Computed values

DFT (r2SCAN) run on titanium vanadium tin oxide TiVSn₂O₈ in Immm (remark: doubtful) finished: directional harmonic mean hole mass ⟨1/mh*⟩⁻¹ = 3.053 m0
DFT (PBEsol) run on BaAgO2 in C2/m, on the lattice of SrAgO2 (remark: doubtful) finished: direction-averaged optical dielectric constant = 8.160, directionally averaged long-wavelength refractive index = 2.857
PET-OMat-S (machine-learned potential) run on Zn₂Cd₂SSe₂Te in Amm2 finished: formation enthalpy = -0.59 eV per atom
DFT (PBEsol) run on intermetallic PtNi in R3̄m, biaxially strained by -1% in the (112̄0) plane finished: near-Fermi-level density of states (DOS, window half-width ≈ 0.2 eV) = 1.466 states/eV per atom, Fermi velocity averaged over the Fermi surface = 3.342 10⁵ m/s, spin polarisation of the electronic states near the Fermi level = -60.65 %, maximum local spin moment = 0.755 Bohr magnetons, strain energy = 3.484 meV/atom, direction-averaged in-plane stress σip (positive for tension) = -4.322 GPa [measured: unstrained Ni0.5Pt0.5 (alloy, Fm-3m): ordered moment = 0.28 μB (for Ni, magnetic diffuse neutron scattering)]
DFT (PBEsol) run on In₄TeN₃ in Pm3̄m finished: atomic volume = 17.5 Å^3/atom
DFT (PBEsol) run on Ti₃HfCN₃ in P4mm finished: atomic volume = 10.1 Å^3/atom
DFT (r2SCAN) run on LiAlTe2 in I-42d finished: density = 3.978 g/cm3, average nearest-neighbor distance = 2.665 angstrom, a-axis lattice constant = 6.389 angstrom, c-axis length = 11.83 angstrom, mean Li-site bond distance (CN = 4) = 2.774 angstrom [measured: a = 6.351, c = 11.691 Å]
DFT (r2SCAN) run on intermetallic LiNi₇ in Fm3̄m, with the lattice vectors of PtNi₇ finished: magnetization M = 0.58 Bohr magnetons per atom
DFT (PBEsol) run on NbNiCo4 in F-43m, on the lattice of NbIrCo4 finished: magnetization M = 0.73 Bohr magnetons per atom
r²SCAN+SOC run on sodium gallium indium chloride NaGaIn₂Cl₆ in R3̄ finished: formation enthalpy = -1.32 eV per atom
DFT (r2SCAN) run on RbAuSeS₂ in C2/c finished: formation enthalpy = -0.56 eV per atom
DFT (LDA) run on NaAlNH in P63mc finished: electron effective mass = 0.33 m0
DFT (PBEsol) run on intermetallic Nb₅Ti in C2/m finished: lowest ω_opt(Γ) (< 0 if imaginary) = 108.3 cm⁻¹
DFT (r2SCAN) run on InGa₄PSb₄ in R3m finished: a-axis lattice constant = 4.306 angstrom, c-axis length = 52.94 angstrom, density = 5.344 g/cm3, average nearest-neighbor distance = 2.615 angstrom
PET-OMat-S (machine-learned potential) run on silver gold telluride Ag₃AuTe₂ in R32 finished: atomic volume = 30.1 Å^3/atom [measured: Ag3AuTe2 (I4132): volume = 23.30 Å³/atom (diffraction)]
DFT (PBEsol) run on KScO2 in P63/mmc finished: formation enthalpy = -2.86 eV per atom